Computed values

We ran DFT (PBEsol) on AlGaP₂ [P-4m2, tetragonal] (ordering with P-4m2 symmetry, 22% of pairs unlike) and found that its atomic volume is 20.3 Å³/atom. When NaLaZr2O6 [Amm2] is calculated with DFT (r2SCAN), the atomic volume is 14.1 Å³/atom. When SiSbAsO7 [P63] is calculated with r2SCAN+rVV10, the atomic volume is 13.6 Å³/atom. We ran SevenNet-0 (machine-learned potential) on Ag₃Br₂Cl [P-3m1, trigonal] and found that its atomic volume is 24.2 Å³/atom. When Fe₃Pd [Cmmm, orthorhombic] (P = 3 GPa) is calculated with MEAM (force field), the atomic volume is 12.4 Å³/atom. Experiment gives Fe3Pd (Pm-3m) at ambient pressure a volume of 13.91 Å³/atom (diffraction). When Nb2VN3 [P-6m2] is calculated with PET-OMAD-S (machine-learned potential), the atomic volume is 10.0 Å³/atom. When TaAsO [P21/c] is calculated with AM05, the atomic volume is 15.2 Å³/atom. We ran rigid-ion Morse (force field) on GeO₈SiZn₄ [I-4, tetragonal] (+3% strain applied along the [100] axis) and found that its atomic volume is 11.8 Å³/atom. When CaO₄SrTi [I4mm, tetragonal] ((001) in-plane biaxial strain of -3%) is calculated with DFT (PBE), the atomic volume is 12.8 Å³/atom. When hexagonal delafossite CuO₂Sc is calculated with DFT (PBE), the atomic volume is 13.0 Å³/atom. In experiments on CuO2Sc (P63/mmc), the volume is 12.77 Å³/atom (100 K, diffraction). We ran DFT (PBE) on V2NbTa2C5 [Cm] and found that its atomic volume is 10.5 Å³/atom. We ran SCAN on w-BN [P63mc] and found that its atomic volume is 5.9 Å³/atom. Experiment gives BN (F-43m) a volume of 5.91 Å³/atom (diffraction). We ran SevenNet-l3i5 (machine-learned potential) on Pb₂ZrTiO₆ (lead zirconate titanate 50/50) [Pmm2, orthorhombic] and found that its atomic volume is 14.5 Å³/atom. We ran MACE-MPA-0 (machine-learned potential) on Ge₂PbSn [Pmm2, orthorhombic] and found that its atomic volume is 30.5 Å³/atom. When AlIn₃N₄ [Pm, monoclinic] (-0.75% strain applied along the [010] axis) is calculated with PET-MAD-S 1.6 (machine-learned potential), the atomic volume is 14.1 Å³/atom. We ran PET-MAD-S 1.6 (machine-learned potential) on BaO₆PbZr₂ [Pmm2, orthorhombic] ((001) in-plane biaxial strain of +1%) and found that its atomic volume is 15.0 Å³/atom. When CoSi [P63/mmc] is calculated with rSCAN, the atomic volume is 14.6 Å³/atom. We ran DFT (PBEsol) on anatase TiO2 [I41/amd] (started as anatase) and found that its atomic volume is 11.3 Å³/atom. As measured, it has a volume of 12.01 Å³/atom (diffraction). When In5Al2GaS8 [C2] is calculated with DFT (r2SCAN), the atomic volume is 23.6 Å³/atom. We ran DFT (PBE) on Al₂As₂InP [Imm2, orthorhombic] and found that its atomic volume is 24.4 Å³/atom. When Cu₂Ni [Fm-3m, cubic] is calculated with SevenNet-l3i5 (machine-learned potential), the atomic volume is 13.7 Å³/atom. We ran DFT (PBEsol) on Al4AsN3 [P-43m] and found that its atomic volume is 13.2 Å³/atom. We ran DFT (PBEsol) on MnN [I4/mmm] and found that its atomic volume is 8.5 Å³/atom. When Ga₂PSb [R3m, rhombohedral] ((0001) in-plane biaxial strain of -1%) is calculated with DFT (r2SCAN), the atomic volume is 24.0 Å³/atom. We ran DFT (PBEsol) on AgAuGa₄ [Pmn2₁, orthorhombic] and found that its atomic volume is 17.6 Å³/atom. We ran DFT (PBEsol) on PtCu5Al6 [Pmmm] and found that its atomic volume is 13.2 Å³/atom. We ran DFT (PBEsol) on Cu₈Ge₂HfSr [Cmmm, orthorhombic] and found that its atomic volume is 14.6 Å³/atom. When O₆RbTe₂ [Fd-3m, cubic] is calculated with MACE-MPA-0 (machine-learned potential), the atomic volume is 16.3 Å³/atom. We ran DFT (PBE) on AgCu4Al5 [C2/m] and found that its atomic volume is 14.9 Å³/atom. We ran DFT (PBEsol) on CGeSi₂ [I-42d, tetragonal] ((100) in-plane biaxial strain of +0.75%) and found that its atomic volume is 15.1 Å³/atom. When CHfNTi [R3m, rhombohedral] is calculated with DFT (PBE), the atomic volume is 11.1 Å³/atom. We ran EAM (force field) on hcp elemental iron (remark: not the ground state) and found that its atomic volume is 11.9 Å³/atom. When Fe (Im-3m) is measured, the volume is 11.77 Å³/atom (300 K, diffraction).